First-principles data

- ordered Al₀.₇₅In₀.₂₅ (I4/mmm): PET-OMat-S (machine-learned potential) formation energy 0.14 eV per atom
- PbSiGe₂ (R3m), (11-20) face, 10.4 Å slab: DFT (LDA) (remark: doubtful: it includes the strain energy of another functional's geometry) surface energy 0.90 J/m²
- MgZn₂O₃ (P3m1), (11-20) face, 4.9 Å slab: DFT-PBE surface energy 1.04 J/m²
- ordered InP₀.₆Sb₀.₄ (R3m), (11-20) face, 4.3 Å slab: PBE0 ionization potential 5.84 eV
- ordered Ga₀.₅Al₀.₅P₀.₇₅As₀.₂₅ (R3m), (11-20) face, 7.9 Å slab: DFT-PBE mean distance to the nearest neighbour 2.367 Å, distance between the film's outermost nuclei 6.671 Å, shortest distance between two atoms 2.340 Å
- CdMnCl₄ (P2/m), two-dimensional (2D) nanosheet, number of layers: 2: DFT (LDA) electron affinity 4.87 eV
- indium monoselenide (Pnnm), Cd_In center, on 1 of 16 sublattice sites: MACE-MPA-0 (machine-learned potential) (remark: doubtful: it relaxed to a cell whose proportions differ from the given one's by over 8%) substitution energy 0.34 eV
- Cu (Fm-3m), (311) surface, 4.3 Å film: DFT (LDA) work function 4.74 eV [experimental value: work function 4.42 eV ((311) face)]
- ordered Hf₀.₅Zr₀.₅Se₂ (C2/m), two-dimensional (2D) nanosheet, number of layers: 2: rev-vdW-DF2 calculated band gap 0.33 eV
- PbGeSi14 (P-42m), neutral Ge interstitial, 32-atom cell, from the pure elements: PET-OMat-S (machine-learned potential) formation energy 2.76 eV
- TaNbCo4 (F-43m), Ti substituting for Ta, 1 in 4: DFT-PBEsol (remark: doubtful) net spin moment of the cell 3.537 μB, largest spin moment on one atom 0.236 μB
- InAlSb2 (P-4m2), Te substituting for Sb, 1 in 16: LAK (remark: doubtful: it includes the strain energy of another functional's geometry) substitution energy 0.56 eV